DFT results

* CrNbVO6 (Cm): DFT-r2SCAN heat of formation -2.7 eV/atom
* rhombohedral AlBiO₃ (R3c), gap: HSE06, wavelength: 589, thickness: 500: an independent-particle absorption spectrum (r2SCAN+D4, shifted to HSE06's gap) Abbe number Vd 23.3
* PtB (P6̄m2): DFT-PBE calculated density 14.50 g cm⁻³, crystal binding energy relative to isolated atoms 5.81 eV/atom, total density of states (TDOS) at EF 0.35 per eV per atom; vs measured: PtB (P63/mmc): density 17.253 g/cm³ (X-ray)
* C10H10O2S2 (P-1): r2SCAN+D4 calculated density 1.52 g cm⁻³, formation energy ΔEcp relative to the most competing phases 204 meV atom⁻¹
* SnRu₄Mn₂V (P4/mmm): DFT-r2SCAN net magnetization 0.0 μ_B/atom
* KN₃ (P2/m): DFT-r2SCAN net magnetization 0.0 μ_B/atom
* LiCa2FeN2 (P42/mcm): DFT-HSE06 theoretical band-gap energy 1.4 eV
* ZnCuLaAs₂ (P3m1): DFT-r2SCAN calculated density 6.56 g cm⁻³, formation energy ΔEcp relative to the most competing phases 2 meV atom⁻¹, crystal binding energy relative to isolated atoms 3.86 eV/atom
* Pd₃Li₁₃ (P4/mmm): derived from the RPA on formation and cohesion (on PBEsol's orbitals) E_form(RPA) normalised by the number of Li atoms -0.25 eV
* NbMg₃B₆ (R3m): DFT-r2SCAN modulus of elasticity in shear 105 GPa, E 254 GPa
* OsAlSr₂O₆ (Cmmm): DFT-r2SCAN heat of formation -2.6 eV/atom
* Sm₂SrSe₄ (I4̄2d): r2SCAN+rVV10 (remark: 4f moments left out) net magnetization 0.0 μ_B/atom
* NbCuCs₂Se₄ (Fddd): DFT-PBE atomic volume 36 A^3/atom; vs measured: volume 33.39 Å³/atom (293 K, diffraction)
* Mo₂MnO₆ (Pnnm): r2SCAN+U net magnetization 0.8 μ_B/atom
* AlVFe₂ (Fm3̄m): the RPA on formation and cohesion (on PBEsol's orbitals) ACFDT-RPA formation energy -0.37 eV/atom, RPA atomization energy per atom 4.47 eV/atom
* GaAgI₄ (P2₁/c): r2SCAN+rVV10 heat of formation -0.5 eV/atom